Simulation summary

Formula; Space group; System; Method; Remark; Result; expt.
Ba2HfTaO6; P4/mmm; -; DFT (PBE); -; "lattice constant a 4.155 Å; lattice constant c 8.320 Å; density 8.442 g/cm³; mean distance to the nearest neighbour 2.239 Å"; -
ordered SnPtS2Te1.5Se0.5; -; sheet, uniaxial strain of +1.5% parallel to the shortest primitive vector; DFT (PBEsol); -; "lattice constant a 7.487 Å; lattice constant b 13.03 Å; mean distance to the nearest neighbour 2.519 Å; height between the outermost atoms 3.571 Å; shortest distance from Te to its first shell of neighbours 2.659 Å; longest distance from Te to its first shell of neighbours 2.888 Å"; -
HfTiSi2; Pmc21; -; DFT (PBEsol); -; "lattice constant a 3.697 Å; lattice constant b 5.106 Å; lattice constant c 6.684 Å; density 7.438 g/cm³; mean distance to the nearest neighbour 2.521 Å; shortest distance from Ti to its first shell of neighbours 2.632 Å"; -
ReEuC4; #55; -; PBE+U; -; "lattice constant a 7.286 Å; lattice constant b 12.46 Å; lattice constant c 2.934 Å"; -
HfZrO4; I41/a; -0.8% uniaxial strain along [001]; DFT (PBE); -; "lattice constant a 5.112 Å; lattice constant c 10.44 Å; density 8.127 g/cm³; mean distance to the nearest neighbour 2.077 Å; shortest distance from O to its first shell of neighbours 2.076 Å; longest distance from O to its first shell of neighbours 2.082 Å"; -
ordered Ta1.5Nb1.5Zn2; #38; -; r2SCAN meta-GGA; -; "lattice constant a 3.451 Å; lattice constant c 9.757 Å; mean distance from the Zn site to its 9 nearest neighbours 2.662 Å"; -
Ba2SrTi3O9; Cmmm; at 20 GPa; DFT (PBEsol); -; "lattice constant a 5.432 Å; lattice constant b 16.27 Å; lattice constant c 3.837 Å; density 6.364 g/cm³; mean distance to the nearest neighbour 2.071 Å"; -
Mn9Mg3O16; #5; -; PBE+U; -; "lattice constant a 8.260 Å; lattice constant b 8.189 Å; lattice constant c 9.477 Å; β of the conventional cell 90.10 °"; -
ordered Ge0.3Si0.7; #44; -; DFT (PBEsol); -; "lattice constant a 3.898 Å; lattice constant b 19.47 Å; lattice constant c 5.505 Å; density 3.294 g/cm³; mean distance to the nearest neighbour 2.370 Å"; -
Be4TeO7; F-43m; -; DFT (PBE); -; "lattice constant a 7.659 Å; density 4.075 g/cm³; mean distance to the nearest neighbour 1.666 Å"; a = 7.577 Å (cubic, neutron powder diffraction), density 4.2 g/cm³ (cubic, powder, measured density)
InGaNSb; R3m; +1.6% biaxial strain in the (0001) plane; DFT (PBEsol); -; "lattice constant a 3.940 Å; lattice constant c 19.56 Å; density 6.070 g/cm³; mean distance to the nearest neighbour 2.192 Å; shortest distance from Sb to its first shell of neighbours 2.575 Å; longest distance from Sb to its first shell of neighbours 2.853 Å"; -
L10 TiGa; P4/mmm; at 3 GPa; DFT (PBE); -; "lattice constant a 2.792 Å; lattice constant c 3.940 Å; density 6.358 g/cm³; mean distance to the nearest neighbour 2.789 Å; mean distance from the Ti site to its 12 nearest neighbours 2.790 Å"; -
NiCoHfSi2; #119; -; DFT (PBEsol); -; "lattice constant a 3.688 Å; lattice constant c 9.630 Å; density 8.933 g/cm³; mean distance to the nearest neighbour 2.356 Å; shortest distance from Si to its first shell of neighbours 2.233 Å; longest distance from Si to its first shell of neighbours 2.296 Å"; -
GaIn2N3; #6; under uniaxial strain of -2.4% in the [010] direction; DFT (PBEsol); -; "lattice constant a 5.985 Å; lattice constant b 3.317 Å; lattice constant c 8.399 Å; density 6.802 g/cm³; mean distance to the nearest neighbour 2.029 Å; shortest distance from Ga to its first shell of neighbours 1.957 Å"; -
ordered W0.5Mo0.5S0.5Se1.5; #156; -3% equibiaxial strain in (0001); PBE+D3(BJ); -; "lattice constant a 3.149 Å; lattice constant c 25.50 Å; density 8.322 g/cm³; mean distance to the nearest neighbour 2.473 Å; shortest distance from Mo to its first shell of neighbours 2.391 Å; longest distance from Mo to its first shell of neighbours 2.513 Å"; -
GaP (gallium(III) phosphide); #166; -0.75% equibiaxial strain in (0001); DFT (PBEsol); -; "lattice constant a 3.799 Å; lattice constant c 19.11 Å; density 4.200 g/cm³; mean distance to the nearest neighbour 2.279 Å; shortest distance from Ga to its first shell of neighbours 2.357 Å; longest distance from Ga to its first shell of neighbours 2.446 Å"; unstrained GaP (cubic, F-43m): density 4.1 g/cm³ (293 K)
ordered W0.75Mo0.25Si2; #12; +1.5% equibiaxial strain in (001); DFT (PBEsol); -; "lattice constant a 12.57 Å; lattice constant b 3.249 Å; lattice constant c 8.416 Å; density 8.819 g/cm³; mean distance to the nearest neighbour 2.596 Å; shortest distance from Mo to its first shell of neighbours 2.610 Å"; -
ZrNiP2; #129; -; DFT (PBE); -; "lattice constant a 3.613 Å; lattice constant c 8.951 Å; density 6.023 g/cm³; mean distance to the nearest neighbour 2.464 Å"; -
BiAgO2; #12; under uniaxial strain of +2.4% in the [001] direction; DFT (PBEsol); -; "lattice constant a 12.34 Å; lattice constant b 3.515 Å; lattice constant c 6.772 Å; density 7.970 g/cm³; mean distance to the nearest neighbour 2.065 Å; shortest distance from Ag to its first shell of neighbours 2.019 Å"; -
ordered Ta0.5Nb1.5AsBi; #8; -3% equibiaxial strain in (010); DFT (PBEsol); -; "lattice constant a 12.03 Å; lattice constant b 3.709 Å; lattice constant c 7.148 Å; density 11.15 g/cm³; mean distance to the nearest neighbour 2.638 Å; shortest distance from Ta to its first shell of neighbours 2.546 Å"; -
Ta2O5 (tantalum(V) oxide); #8; under uniaxial strain of -1.6% in the [001] direction; DFT (PBE); -; "lattice constant a 12.75 Å; lattice constant b 7.073 Å; lattice constant c 7.094 Å; density 8.034 g/cm³; mean distance to the nearest neighbour 1.947 Å; shortest distance from Ta to its first shell of neighbours 1.866 Å"; unstrained Ta2O5 (phase not stated): density 8.2 g/cm³ (printed as specific gravity)
hexagonal tungstic oxide; #191; -; DFT (PBE); -; "lattice constant a 7.459 Å; lattice constant c 3.834 Å; density 6.251 g/cm³; mean distance to the nearest neighbour 1.919 Å"; "a = 7.298, c = 3.899 Å (powder, diffraction); WO3 (P21/c): density 7.13 g/cm³"
ordered Sn0.6Ge0.4; #127; under uniaxial strain of -0.5% in the [110] direction; r2SCAN meta-GGA; -; "lattice constant a 7.974 Å; lattice constant c 3.773 Å; density 6.941 g/cm³; mean distance to the nearest neighbour 3.003 Å; shortest distance from Ge to its first shell of neighbours 2.992 Å; mean transverse strain 0.274 %"; -
CuCo6; #166; +2% equibiaxial strain in (0001); DFT (PBEsol); -; "lattice constant a 2.504 Å; lattice constant c 41.90 Å; density 9.130 g/cm³; mean distance to the nearest neighbour 2.433 Å; shortest distance from Co to its first shell of neighbours 2.414 Å; longest distance from Co to its first shell of neighbours 2.526 Å"; -
tetragonal monostrontium ruthenate; #140; -0.8% equibiaxial strain in (001); DFT (PBE); -; "lattice constant a 5.517 Å; lattice constant c 8.084 Å; density 6.389 g/cm³; mean distance to the nearest neighbour 2.108 Å; shortest distance from O to its first shell of neighbours 1.988 Å; longest distance from O to its first shell of neighbours 2.021 Å"; unstrained SrRuO3 (orthorhombic perovskite, Pnma): density 6518 kg/m³
Cu2SO4; -; sheet; DFT (PBE); doubtful; lattice constant a 4.720 Å; -
LiMnRhO4; Imma; -; DFT (PBEsol); -; "lattice constant a 5.715 Å; lattice constant b 6.075 Å; lattice constant c 8.180 Å; density 5.351 g/cm³; mean distance to the nearest neighbour 1.927 Å; shortest distance from Mn to its first shell of neighbours 1.896 Å"; -
FeVO3; #155; -; DFT (PBEsol); -; "lattice constant a 4.988 Å; lattice constant c 13.60 Å; density 5.262 g/cm³; mean distance to the nearest neighbour 1.951 Å"; -
ordered W0.5Mo0.5Se1.5Te0.5; #156; -; PBE+D3(BJ); -; "lattice constant a 3.329 Å; lattice constant c 12.95 Å; density 8.605 g/cm³; mean distance to the nearest neighbour 2.564 Å"; -
ordered Hf0.2Zr0.8O2; #139; -2.25% equibiaxial strain in (001); DFT (PBEsol); -; "lattice constant a 3.496 Å; lattice constant c 25.53 Å; density 7.489 g/cm³; mean distance to the nearest neighbour 2.162 Å; shortest distance from O to its first shell of neighbours 2.154 Å; longest distance from O to its first shell of neighbours 2.168 Å"; -
MgHgPb3Te5; #160; -; DFT (PBE); -; "lattice constant a 4.509 Å; lattice constant c 55.20 Å; density 7.609 g/cm³; mean distance to the nearest neighbour 3.143 Å; shortest distance from Pb to its first shell of neighbours 3.236 Å; longest distance from Pb to its first shell of neighbours 3.303 Å"; -
InTi2N MAX phase; -; under an applied pressure of 12 GPa; DFT (PBEsol); -; "lattice constant a 2.981 Å; lattice constant c 13.63 Å; density 7.112 g/cm³; mean distance to the nearest neighbour 2.253 Å; shortest distance from N to its first shell of neighbours 2.047 Å; longest distance from N to its first shell of neighbours 2.047 Å"; InTi2N (hexagonal, P63/mmc) at ambient pressure: a = 3.07, c = 13.97 Å, density 6.54 g/cm³ (X-ray density)